First-principles data

SCAN predicts that cubic Fe₃PdO in No. 221 (in the Fe₃PdN lattice) has a net moment of 1.7 μB per atom.
TM gives tetragonal TiFeCoSi in No. 119 a net moment of 0.2 μB per atom. In experiments on TiFeCoSi (F-43m), the saturation moment per atom is 0.3108 μB (magnetometry).
optB88-vdW predicts that monoclinic MgFe₂O₃ in No. 12 (remark: not the ground state) has a net moment of 0.0 μB per atom.
SCAN gives tetragonal CoRh₂Ir in No. 119 a net moment of 0.6 μB per atom.